First-principles data

Q: What does r2SCAN ΔSCF on r2SCAN+rVV10 geometries give for a C atom (in C2H6Al; bonded to 3 H and Al; C-Al 2.02 Å) of the adsorbed product of the step O-SiMe3* + Al2Me6 → O-Al2Me5* + SiMe4 (earlier: SiMe3(NMe2) binds at O-H and loses NMe2 as HNMe2) on hydroxylated α-Al2O3(0001) surface with 15.3 bridging OH groups per nm² (surface coverage 0.73 nm⁻²) (remark: not checked against measurements; the product may have lower forms)?
A: The core-level C 1s binding-energy shift (relative to C bonded to 3 H and Al in gaseous Al2Me6) is -1.18 eV, the initial-state part of the C 1s shift (relative to C bonded to 3 H and Al in gaseous Al2Me6) is -0.10 eV and the final-state (screening) part of the C 1s shift (relative to C bonded to 3 H and Al in gaseous Al2Me6) is -1.08 eV.

Q: What does r2SCAN with semicore states give for a Ga atom (bonded to 5 O at 1.83 to 2.15 Å) in In-Ga-Zn oxide (amorphous, 1:4:1 metal atomic ratio) (quenched structure 2, no defects) (remark: such values missed their lab check; a learned potential made the glass)?
A: The C_Q(⁷¹Ga) is 19.6 MHz.

Task: estimate the transition-state theory on r2SCAN+rVV10 result for one CO2 molecule in low-density amorphous SiO2 (one supercell's bottleneck, ring window of 12 Si + 12 O atoms, centered 2.91 Å from the nearest atom of the guest-free host, minimum contact distance d(O–O) = 2.93 Å) (remark: not checked against measurements; the glass is a bond-switching model; may hold only below about 10^4 Pa; one of the path's saddles is unconfirmed, so the barrier may be too low; the top is approximate, as no saddle converged; uncertain by an order of magnitude or more; a real film may be far more permeable).
Answer: log10(P in mol/m/s/Pa) for the given cell, dilute-gas regime, 25 °C -9.7

Task: estimate the r2SCAN-D4//ωB97X-D3(BJ) result for the gas-phase reaction Si(OCH3)3(CH2CH2CH3) + Si(OH)(OSiH3)3 → Si(OCH3)2(CH2CH2CH3)(OSi(OSiH3)3) + CH3OH (second reactant: a molecular model of a lone silanol; surface modeled: silica) (remark: not checked against measurements).
Answer: ΔH of reaction at 298 K -36.2 kJ/mol

Q: What does r2SCAN + a Boltzmann size-effect model give for Ag5 Ba1 (#191) ((0001)-oriented single crystal, current in the (0001) plane at 90° to [11-20], completely diffuse boundary scattering at the surfaces) (remark: not checked against measurements; its bulk resistivity comes from a calculation that missed its lab check)?
A: The thin-film resistivity at 295 K and 5 nm thickness is 61.2 μΩ-cm, the thin-film resistivity at 295 K and 10 nm thickness is 50.1 μΩ-cm and the thin-film resistivity at 295 K and 20 nm thickness is 43.9 μΩ-cm.

Q: What does HSE06-D3//r2SCAN+rVV10 give for MeOH adsorbed on bare monoclinic HfO2(001) (associative (non-dissociative) adsorption at 0.95 nm⁻²) (remark: the surface is metastable, as it has a lower form; at best metastable, as a reacted form is lower in r2SCAN+rVV10)?
A: The E_ads (negative for stable adsorption) is -1.69 eV.

Q: What does LDA give for brookite TiO2 (at equilibrium lattice parameters) (remark: the same calculation in r2SCAN+rVV10 missed its lab check; these methods wrongly put other TiO2 phases below rutile; the brookite cell's phonons weren't tested)?
A: The total-energy difference (this phase minus rutile) is -31.4 meV per formula unit.

Q: What does DD-RSH-CAM give for B on Al's site in YAl3N4 (Cm) (an ordered alloy, on the 2a site with 4 N neighbours at a mean 1.92 Å)?
A: The (+/0) charge transition level above the VBM is 1.30 eV, the (+/0) charge transition level below the CBM is 2.97 eV, the (0/-) charge transition level above the VBM is 4.06 eV and the (0/-) charge transition level below the CBM is 0.21 eV.

Task: estimate the r2SCAN+rVV10 result for a C atom (in C3H9Si; bonded to 3 H and Si; one of 3 alike) of reacted SiMe3Cl (split into C3H9Si (on Ir) and Cl (on Ir)) on pristine iridium (111) substrate (surface coverage 0.98 nm⁻²) (remark: other products may be lower).
Answer: smallest bonded C–H distance 1.09 Å, largest bonded C–H distance 1.10 Å, bond length d(C-Si) 1.88 Å and height relative to the topmost heavy atom of the surface before adsorption 3.2 Å

Q: What does HSE06 + Boltzmann transport with a constant mean free path give for Pd2 Zn1 (#62) (r²SCAN geometry, b < a < c setting) (remark: not checked against measurements)?
A: The [ρ(B) − ρ(0)]/ρ(0) (orbital, B ⊥ J, mean of three axes, Bλ = 100 T nm) is 2.8 %, the [ρ(B) − ρ(0)]/ρ(0) (orbital, B ⊥ J, mean of three axes, Bλ = 1000 T nm) is 51 %, the orbital LMR at B × MFP = 100 T nm (mean of three axes) is 0.83 % and the orbital LMR at B × MFP = 1000 T nm (mean of three axes) is 13 %.

Task: estimate the r²SCAN result for B19 MoIr.
Answer: a 4.4313 Å, lattice constant b 2.7594 Å and lattice constant c 4.8199 Å
In the lab, it shows a = 4.429, b = 2.752, c = 4.804 Å (diffraction, on the paper's own axes).

Q: What does TASK give for O vacancy with added H near the amorphous SiO2/amorphous InGaZnO4 interface (model 2) (depth in a-InGaZnO4 = 6.4 Å, relative to interface 2) (remark: one site in one model; the glass itself may hold the carrier; the passivant doesn't stay bonded at the defect; includes a wider rearrangement of the stack; the same calculation in HSE06 missed its lab check)?
A: The (+3/+1) charge transition level above the VBM of amorphous InGaZnO4 is 2.17 eV.

Task: estimate the ωB97M-V//ωB97X-D3(BJ) result for the dissociation of Ru(CO)4(N2)⁺ into Ru(CO)3(N2) and CO⁺ in the gas phase (remark: not checked against measurements; far from the other functionals).
Answer: 0 K dissociation energy 8.22 eV

Task: estimate the harmonic transition-state theory on rev-vdW-DF2 result for the reaction Ti(CH3CH(CH3)O)4(NH)* + H* → Ti(CH3CH(CH3)O)3(NH)* + CH3CH(CH3)OH* on N/Ti-terminated TiN(100) (remark: this method missed its lab check on barriers; the saddle is only one stage's, and another may be higher; DFT didn't follow the whole path).
Answer: log₁₀(k_1/s⁻¹), forward step, per site with θ = 1 for each adsorbed reactant, T = 200 °C 2.9, log₁₀(k_1/s⁻¹), forward step, per site with θ = 1 for each adsorbed reactant, T = 300 °C 4.7, log₁₀(k_1/s⁻¹), forward step, per site with θ = 1 for each adsorbed reactant, T = 400 °C 6.0 and lg(k_rev/s⁻¹) at 300 °C, site-normalised, unit coverages 7.4

Task: estimate the r²SCAN result for a near-interface N dangling-bond defect (N bonded to two Si) with additional H in Si3N4/Si(001) (depth in a-Si3N4 = 3.1 Å, relative to interface 1) (remark: one site in one model; this method missed its lab check).
Answer: r(N-H) at charge 0 1.013 Å, harmonic ν(N-H) at charge state 0 3515 cm^-1, anharmonic N-H stretch wavenumber, charge state 0 3360 cm^-1, harmonic N-D stretching-mode wavenumber in the 0 charge state 2569 cm^-1 and anharmonic N-D stretch wavenumber at charge state 0 2485 cm^-1

Q: What does HSE give for Al incorporated on the Zn sublattice complexed with an In vacancy defect (Al_Zn–Vac_In) in InGaZnO4 (IGZO) (#10) (ordered-cation model, ground-state structure for each q) (remark: not checked against measurements)?
A: The hydrostatic strain-induced shift in formation energy for charge state q = -2 at ΔV/V = -1.5%, with E_F at the valence band maximum is -79 meV, the hydrostatic strain-induced shift in formation energy for charge state q = -2 at ΔV/V = +1.5%, with E_F at the valence band maximum is 65 meV, the formation energy at -2% (001) biaxial strain relative to the unstrained crystal, charge state -2, Fermi level at the valence band maximum is -227 meV, the formation energy at +2% (001) biaxial strain relative to the unstrained crystal, charge state -2, Fermi level at the valence band maximum is -12 meV, the ΔE_f (q = -2, E_F = E_VBM) at -1% strain under uniaxial stress along [100] is -43 meV and the ΔE_f (q = -2, E_F = E_VBM) at +1% strain under uniaxial stress along [100] is 27 meV.

Task: estimate the r2SCAN+rVV10 result for the reaction Hf(NMe2)4 → C8H23HfN4* + H* (by C-H scission; Hf(NMe2)4 = tetrakis(dimethylamido)hafnium) at a full inhibitor layer of 2,2,6,6-tetramethyl-3,5-heptanedione (enol) (bound by Hthd → C11H19O2* + ½ H2; 1.9 per nm²) on clean (0001) surface of ruthenium (surface cell area 1.57 nm²).
Answer: transition-state Bader charge of the reacting Ru atom 0.03 e, transition-state Bader charge of the reacting C atom 0.59 e and transition-state Bader charge of the reacting H atom -0.18 e

Q: What does rev-vdW-DF2 give for cod adsorbed on Rh(211) (cod: 1,5-cyclooctadiene)?
A: The change in zero-point energy upon adsorption is -0.03 eV, the net charge of the adsorbed species by Bader analysis is -0.06 e, the ΔΦ (after minus before adsorption) at one adsorbate per 1.07 nm² is -0.95 eV and the top harmonic vibrational frequency of the adsorbed species is 2978 cm^-1.

Task: estimate the GGA-PBEsol result for CsCl-type LuPd (#221) (remark: not checked against measurements; the phonons aren't converged).
Answer: ρ₀λ product (constant mean free path approximation) 8.31 ×10⁻¹⁶ Ω m²

Task: estimate the LAK on r2SCAN geometries result for an In atom (neighbours O at 2.03, 2.10, 2.30 and 2.44 Å; nearest metal In at 2.99 Å; 1.72 Å from the defect) with the most spin in its sphere at an O vacancy holding one H (charge 0; as H on metal; the missing O was bonded to 2 In, 1 Ga and 1 Zn; nearest metals In at 1.7 Å, In at 1.8 Å, Ga at 2.5 Å, Zn at 2.6 Å and Zn at 3.2 Å) in In-Ga-Zn oxide (amorphous, 2:1:3 metal atomic ratio) (remark: a learned potential made the glass; this form is never the stable one in HSE06).
Answer: N_s↑ − N_s↓ in the atom's PAW sphere 0.075 electrons, spin-up minus spin-down p occupancy of the atom's PAW sphere 0.097 electrons and local d spin magnetization in the PAW sphere 0.010 electrons

Task: estimate the r2SCAN on r2SCAN+rVV10 geometries result for the reaction Si-O + H2 → Si-H + H-O of one molecule with one Si-O bond in organosilica glass (SiCOH) with equimolar CH3 and Si (model composition Si22C22O33H66) (attack on Si bonded to 2 O and 2 C, cleaving one 1.64 Å bond to O that bridges 2 Si at 137°, site chosen for low TS energy) (remark: barely checked against measurements; the glass is a bond-switching model; probably about 0.2 eV too low, to judge by coupled cluster on molecules).
Answer: energy of the transition state with respect to the separated reactants (free molecule and glass) 2.56 eV and E_TS − E(lowest state of the molecule beside the bond) 2.48 eV

Task: estimate the r2SCAN on HSE06 geometries result for Al incorporated on the Ga sublattice complexed with a Ga vacancy defect (Al_Ga–Vac_Ga) in wurtzite gallium nitride (#186) (charge 0, spin 3/2, about Cs symmetry, nucleus: N with 3 Ga at 1.92 to 1.93 Å, with the most spin, mean of 2 alike).
Answer: ¹⁴N quadrupole coupling constant e²qQ/h 2.97 MHz and atomic spin population (Voronoi partitioning) 0.681 electrons

Task: estimate the r2SCAN-D4//ωB97X-D3(BJ) result for the gas-phase dissociative electron attachment e⁻ + P(vinyl)2 → P(vinyl) + C2H3⁻ (remark: not checked against measurements).
Answer: thermodynamic threshold (T = 0 K) 2.76 eV

Task: estimate the r2SCAN-D4//ωB97X-D3(BJ) result for the gas-phase ion-pair dissociation e⁻ + SiHClI2 → SiHI2⁺ + Cl⁻ + e⁻ (remark: not checked against measurements).
Answer: thermodynamic threshold (T = 0 K) 8.24 eV

Q: What does optB88-vdW//rev-vdW-DF2 give for the (110) surface of CoSi (P213) (outer planes as cut: CoSi/Si/Si/CoSi at depths of 0.0/0.6/1.0/1.6 Å) (remark: not checked against measurements)?
A: The electron work function is 5.01 eV.
Measurements on CoSi (P213) find a work function of 4.87 eV (polycrystal).

Q: What does r²SCAN give for a free-standing 0.49 nm thick (110) film of ZrN (zirconium nitride) (#225) (3-layer slab at 300 K, current in the [001] direction) (remark: not checked against measurements; magnetic here, unlike the bulk, perhaps spuriously)?
A: The ballistic conductance per unit width G/W is 2.96 G₀/nm, the conductance per unit cross-section in the ballistic limit is 0.472 ×10¹⁵ S/m², the ballistic conductance per area normalized to the bulk value is 0.449, the fraction of bulk conductivity at the same constant scattering time is 0.212 and the relative contribution of the majority spin channel to the total ballistic conductance is 38 %.

Task: estimate the B2GP-PLYP-D3(BJ)//ωB97X-D3(BJ) result for the gas-phase dissociative electron attachment e⁻ + AlMe(NH3) → Al(NH3)⁻ (as loosely held pieces) + CH3 (remark: not checked against measurements).
Answer: thermodynamic threshold (T = 0 K) 2.88 eV

Task: estimate the rev-vdW-DF2//PBE0-D3(BJ) result for the gas-phase reaction Al(CH3CH(CH2)CH3)2Cp → Al(CH3CH(CH2)CH3)(CH3)Cp + CH3CHCH2 (remark: not checked against measurements).
Answer: molar reaction enthalpy at 298 K 76.1 kJ/mol

Task: estimate the r²SCAN result for cleavage on the (001) plane of NbAl3 (niobium trialuminide) (#139) (D022 structure, cut between atomic planes 2.14 Å apart, with Al outermost on one side and Nb and Al on the other) (remark: not checked against measurements).
Answer: unrelaxed work of separation (both surfaces combined) 4.67 J m⁻², ideal cleavage strength (rigid separation) 30.0 GPa, opening displacement at peak traction 0.66 Å and rigid W_sep per broken bond 0.54 eV

Q: What does RPBE//r2SCAN+rVV10 give for a neutral Sb atom on Si's site in H-covered Si(001)-2×1, strained by +3.0% in its plane (2.51 nm² cell) (remark: r2SCAN+rVV10 missed its lab check)?
A: The segregation energy from the ninth to the sixth atomic layer, negative if favourable is -0.03 eV and the segregation energy from the ninth atomic layer to the top atomic layer, with that site's H gone to the gas as ½ H2 (negative if favourable) is -1.23 eV.

Q: What does scalar-relativistic r2SCAN give for an isolated pair of neutral K and Ir atoms (lowest electronic state found, relative to the separate atoms) (remark: not checked against measurements; lacks spin-orbit coupling, which matters here)?
A: The pair interaction energy at an interatomic distance of 1 Å is 139.3 eV, the pair interaction energy at an interatomic distance of 1.1 Å is 86.98 eV, the pair interaction energy at an interatomic distance of 1.2 Å is 54.58 eV, the pair interaction energy at an interatomic distance of 1.3 Å is 33.95 eV, the pair interaction energy at an interatomic distance of 1.4 Å is 20.69 eV and the pair interaction energy at an interatomic distance of 1.5 Å is 12.24 eV.

Task: estimate the scalar-relativistic CCSD(T) result for a neutral S atom interacting with a neutral Ru atom in vacuum (CM-frame energies, classical scattering off the repulsive wall of the lowest electronic state found) (remark: not checked against measurements).
Answer: MTCS at 100 eV 3.66 Å²